DFT results

SnSi7 (Pmm2) | DFT-HSE06 | calculated smallest direct gap 0.960 eV
orthorhombic Y$_{2}$S$_{2}$Se (Immm), in the Sc$_{2}$S$_{2}$Se lattice | DFT-r2SCAN | calculated smallest direct gap 2.161 eV
1T-HfSe$_{2}$ (P$\bar{3}$m1), +1% strain along the [0001] axis, no transverse cell relaxation | TPSSh | calculated smallest direct gap 2.077 eV [measured: unstrained HfSe2 (1T, P-3m1): smallest direct gap 2.02 eV (reflectivity)]
trigonal W$_{3}$MoS$_{3}$Se$_{5}$ (P3m1) | HSE06+D3(BJ) | calculated smallest direct gap 1.520 eV
monoclinic Cs$_{2}$Pb$_{2}$BrCl$_{5}$ (Cm) | GW (G0W0 from HSE06) | calculated smallest direct gap 5.342 eV
tetragonal In$_{2}$Ga$_{5}$P$_{7}$ (I$\bar{4}$m2) | HSE03+SOC | calculated smallest direct gap 1.875 eV
orthorhombic Sc$_{2}$InN$_{3}$ (Immm), uniaxial strain ∥ [100]: +1% | r²SCANh | calculated smallest direct gap 2.783 eV
cubic BaSi$_{2}$, +1.5% strain along the [001] axis, no transverse cell relaxation | DFT-r2SCAN | calculated smallest direct gap 0.178 eV [measured: BaSi2 (Pnma): smallest direct gap 1.39 eV (film, 500 nm, 295 K, direct absorption edge from photocurrent spectrum)]
15R-ZnS, biaxially strained by +1.6% in the (0001) plane | r²SCANh | calculated smallest direct gap 3.314 eV [measured: unstrained ZnS (sphalerite, F-43m): band gap 3.7 eV (0 K)]
trigonal Zn$_{6}$S$_{5}$Se (P31m) | DFT-r2SCAN | calculated smallest direct gap 2.594 eV
CdMg3S4 (R3m), at 0.5 GPa | r²SCAN+rVV10 | calculated smallest direct gap 2.792 eV
tetragonal Al$_{2}$AsSb (P$\bar{4}$m2), biaxially strained by -1.2% in the (001) plane | r²SCANh | calculated smallest direct gap 1.516 eV | energy relative to the unstrained cell 2.598 meV/atom | mean in-plane stress, positive in tension -1.315 GPa
BeCdGe2As4 (I-4) | HISS | calculated smallest direct gap 1.559 eV
rhombohedral In$_{2}$S$_{3}$ (R$\bar{3}$c), strained +1.5% in shear between [0001] and [1$\bar{1}$00] | DFT-r2SCAN | calculated smallest direct gap 1.235 eV [measured: unstrained In2S3 (β, I41/amd): smallest direct gap 2.03 eV (300 K, optical)]
hexagonal ZnO (P6$_{3}$mc), (11$\bar{2}$0) biaxial strain, ε$_{∥}$ = +1%, ε$_{⊥}$ = 0 | GW (G0W0 from r²SCAN) | calculated smallest direct gap 2.151 eV [measured: unstrained ZnO (hexagonal, P63mc): band gap 3.35 eV]
orthorhombic ZnGeN$_{2}$ (Pna2$_{1}$), uniaxial strain ∥ [100]: -1% | Hartree-Fock | calculated smallest direct gap 11.03 eV [measured: unstrained ZnGeN2 (Pna21): band gap 3.3 eV (approximate value)]
orthorhombic MgCd$_{2}$Se$_{2}$Te (Imm2) | r²SCAN0 | calculated smallest direct gap 2.879 eV
tetragonal Zn$_{3}$S$_{2}$Te (I$\bar{4}$m2) | DFT (LDA) | calculated smallest direct gap 0.967 eV
monoclinic Pb$_{5}$Se$_{4}$Te (C2/m), uniaxial strain ∥ [001]: +1.5% | BLYP | calculated smallest direct gap 0.746 eV
tetragonal Ga$_{2}$AlAs$_{3}$ (I$\bar{4}$m2), at 1 GPa | HSE03 | calculated smallest direct gap 1.694 eV
monoclinic BaSrZrS$_{4}$ (P2$_{1}$/m) | DFT-HSE06 | calculated smallest direct gap 3.312 eV
YNbO4 (C2/m) | DFT-HSE06 | calculated smallest direct gap 5.437 eV [measured: YNbO4 (monoclinic fergusonite, C2/c): band gap 4.56 eV (powder, 300 K, diffuse reflectance)]
Au3Br3Cs3KRb2 (No. 8) | DFT-HSE06 | calculated smallest direct gap 3.419 eV
CsH2I (Pmmn), +2.4% biaxial strain in the (001) plane, other dimensions held | DFT-HSE06 | calculated smallest direct gap 5.466 eV
K2RbSc3Te6 (Cm) | DFT-r2SCAN | calculated smallest direct gap 1.658 eV
hexagonal LiBaBi (P$\bar{6}$m2) | HSE06@PBE | calculated smallest direct gap 0.923 eV
monoclinic Sc$_{2}$Si$_{2}$O$_{7}$ (P2$_{1}$/c), in the Y$_{2}$Si$_{2}$O$_{7}$ lattice | DFT (LDA) | calculated smallest direct gap 4.123 eV
orthorhombic NaO (Cmce) | DFT-HSE06 | calculated smallest direct gap 4.694 eV
AlGaP2O8 (C2) | BEEF-vdW | calculated smallest direct gap 4.835 eV
alpha-cristobalite SiO$_{2}$ (P4$_{1}$2$_{1}$2), uniaxial strain ∥ [001]: +1% | DFT-r2SCAN | calculated smallest direct gap 6.324 eV [measured: unstrained SiO2 (P42/mnm): optical gap 8.75 eV (single crystal, 290 K, optical absorption threshold)]
rhombohedral Mg$_{2}$In$_{2}$O$_{5}$ (R3m) | PBEsol+D3(BJ) | calculated smallest direct gap 1.581 eV
tetragonal Al$_{2}$B$_{3}$N$_{5}$ (I$\bar{4}$m2), at 5 GPa | PBEsol+D3(BJ) | calculated smallest direct gap 3.184 eV